Computed values

A nanosheet of monoclinic BiSbTe3 (space group No. 11) (1 layer) was studied in DFT (LDA), where its VBM depth below vacuum equals 5.4 eV.
The (100) surface plane of tetragonal LaSbTe (space group No. 129) (8.8 Å film) was studied in DFT-PBEsol, where its VBM depth below vacuum equals 4.5 eV.
Within DFT-r2SCAN, the (11-20) surface plane of rhombohedral GaAl3PAs3 (space group No. 160) (10.0 Å film) is found to have a VBM depth below vacuum of 5.6 eV.
The (100) surface of Cd5S2Se2Te (space group I-4m2) (8.6 Å film) was studied in DFT-PBE, where its VBM depth below vacuum equals 5.4 eV.
A nanosheet of β-gallium(II) sulfide (space group No. 194) (1 layer) was studied in HSE06@PBE, where its VBM depth below vacuum equals 6.8 eV. In the lab, GaS (P63/mmc) shows an ionisation energy of 6.5 eV.
Within HSE06@PBE, the (11-20) surface plane of trigonal GaAlSb2 (space group No. 156) (6.5 Å film) is found to have a VBM depth below vacuum of 5.3 eV.
Within DFT-PBE, the (0001) surface plane of hexagonal sodium bismuthide (space group No. 194) (9.6 Å film) is found to have a VBM depth below vacuum of 2.8 eV.
Within r2SCAN+D4, the (11-20) surface of 2H-SiC (space group P63mc) (9.2 Å film, hydrogen-capped) is found to have a VBM depth below vacuum of 5.3 eV.
The (100) surface of theta-Al2O3 (space group C2/m) (11.6 Å film) was studied in PBE0@PBE, where its VBM depth below vacuum equals 8.7 eV.
Within PBE+D3(BJ), a sheet of In2SeS (space group C2/m) (2 layers) is found to have a VBM depth below vacuum of 5.6 eV.
Within DFT-PBEsol, the (11-20) surface of LaAgZnAs2 (space group P3m1) (8.6 Å film) is found to have a VBM depth below vacuum of 4.0 eV.
Within vdW-DF, the (11-20) surface plane of rhombohedral ScInO3 (space group No. 161) (10.8 Å film) is found to have a VBM depth below vacuum of 6.6 eV.
The (110) surface plane of rocksalt potassium chloride (6.6 Å film) was studied in HSE06@PBE, where its VBM depth below vacuum equals 6.7 eV. In experiments on KCl (Fm-3m), the ionisation energy is 8.6 eV (slow-electron absorption).
The (010) surface plane of orthorhombic GeSc2SeTe3 (space group No. 44) (14.5 Å film) was studied in DFT-PBEsol, where its VBM depth below vacuum equals 4.6 eV.
A sheet of MnBi2Se2Te2 (space group R-3m) (1 layer) was studied in DFT (LDA), where its VBM depth below vacuum equals 4.8 eV.
Within SCAN, a nanosheet of molybdenum(VI) oxide-II (space group No. 11) (1 layer) is found to have a VBM depth below vacuum of 8.9 eV. In experiments on MoO3 (Pnma), the ionisation energy is 9.5 eV.
S substituting for Te (site 2 of 6) in a sheet of Bi2InSbTe6 (1 in 12) was studied in HSE06@PBE (remark: doubtful), where its VBM depth below vacuum equals 5.3 eV.
Within DFT-PBEsol, the (11-20) surface plane of CuPt-ordered Ga2PAs (5.9 Å film) is found to have a VBM depth below vacuum of 5.2 eV.
Within HSE06@PBE, the (100) surface of Ba2CdAs2 (space group Cmc21) (4.6 Å film) is found to have a VBM depth below vacuum of 3.0 eV.
Within DFT-HSE06, a nanosheet of rhombohedral GeBi2Te4 (space group No. 166) (2 layers) is found to have a VBM depth below vacuum of 5.2 eV.
The (0001) surface plane of magnesium metagermanate ilmenite (9.2 Å film) was studied in RPBE, where its VBM depth below vacuum equals 5.7 eV.
The (010) surface of SnGeSiN4 (space group P21/m) (6.2 Å film) was studied in HSE06@PBE, where its VBM depth below vacuum equals 6.7 eV.
Within DFT-PBE, the (010) surface plane of double perovskite MgLa2TiO6 (8.4 Å film) is found to have a VBM depth below vacuum of 5.8 eV.
Within DFT-PBE, the (010) surface plane of monoclinic Ba2LaTaO6 (space group No. 12) (9.1 Å film) is found to have a VBM depth below vacuum of 4.7 eV.